Calculated properties

We ran r²SCAN on Ra₂Sc₅In₃O₂ (No. 139) and found that its V/N is 24.7 Å³ per atom.

We ran r²SCAN on CaGe₄O₉ (No. 150) and found that its V/N is 12.2 Å³ per atom.

We ran optB86b-vdW on La₄SeSI₄ (No. 166) and found that its V/N is 34.4 Å³ per atom.

We ran r²SCAN on BaYCuTe3 (Cmcm) and found that its V/N is 31.6 Å³ per atom. Experimentally, BaYCuTe3 (Cmcm) has a volume of 30.44 Å³/atom (diffraction).

We ran r2SCAN+rVV10 on CsY18N18 (P4/mmm) and found that its V/N is 16.9 Å³ per atom.

When La3CTe (Pm-3m) is calculated with r2SCAN+rVV10, the V/N is 27.3 Å³ per atom.

We ran r²SCAN on CsTi2OTe2 (P4/mmm) and found that its V/N is 25.8 Å³ per atom.

When PbWO₄ (No. 198) is calculated with r²SCAN, the V/N is 16.8 Å³ per atom. In the lab, PbWO4 (I41/a) shows a volume of 14.91 Å³/atom (1 K, diffraction).